beta-SbO2 [C2/c]
functional: WC
calculated Eg (direct): 2.159 eV
measured: SbO2 (Pna21): band gap = 3.26 eV (powder, UV-vis absorption at room temperature)